In3GaAs4 (R3m) (uniaxial ε_[0001] = +3.6%, ε⊥ = 0) was studied in rev-vdW-DF2, where its energy relative to the unstrained cell equals 10.70 meV/atom and its uniaxial stress, positive in tension equals 3.298 GPa. YHf2Zr (P-6m2) was studied in PET-MAD-S 1.6 (machine-learned potential) (remark: without LO-TO splitting), where its top optical phonon equals 154 cm-1. Within PBE, Heusler Co2MnGa (Fm-3m) (uniaxial [110] strain of +1.5%) is found to have a net moment of 1.03 μB/atom. When unstrained Co2MnGa (L21 full Heusler (Cu2MnAl type), Fm-3m) is measured, the saturation moment per atom is 1.012 μB (magnetometry). Within PBEsol, Zr6CN3 (R3) is found to have a density of states within about 0.2 eV of the Fermi level of 0.617 states/eV per atom.